1. BrCsI2Sn perovskite (P4/mmm, tetragonal): r²SCAN+rVV10 theoretical energy band gap 0.26 eV [lab value: BrCsI2Sn (phase not stated): optical gap = 1.37 eV (Tauc plot)]
2. rutile IrO2: PBE average volume per atom 10.9 Å^3/atom [lab value: volume = 10.68 Å³/atom (diffraction)]
3. barium titanium rhenium oxide Ba3TiRe2O9 (Amm2, orthorhombic): r²SCAN+U average volume per atom 13.1 Å^3/atom
4. strontium vanadium rhenium oxide Sr3V2Re2O12 (P4mm, tetragonal): r²SCAN+U average volume per atom 12.2 Å^3/atom
5. cesium thallium copper fluoride Cs2TlCuF6 (Fm-3m, cubic): HSE06+D3 largest local moment 1.23 Bohr magnetons, saturation magnetic polarisation Js 0.00 T
6. LiCaBi (Pnma): r2SCAN formation energy -0.97 eV atom⁻¹
7. Ni3O5 (C2/c): PBE theoretical energy band gap 0.00 eV
8. chromium gallium germanide Cr5GaGe2 (I4/mcm, tetragonal), spin polarisation off: r2SCAN volumetric mass density 7.92 g cm⁻³, E_coh per atom 3.32 eV atom⁻¹, density of states at the Fermi level 0.867 per eV per atom
9. potassium calcium phosphide KCaP (P6_3/mmc, hexagonal): r2SCAN K0 38 GPa
10. B2Cs2CuO5 (Cc, monoclinic): r²SCAN+rVV10 formation energy -2.04 eV atom⁻¹
11. ordered Te4I0.5Br0.5 (P1, triclinic): r²SCAN+rVV10 formation energy -0.04 eV atom⁻¹
12. thallium strontium gadolinium telluride TlSr2GdTe4 (I4/mmm, tetragonal): r2SCAN theoretical energy band gap 0.85 eV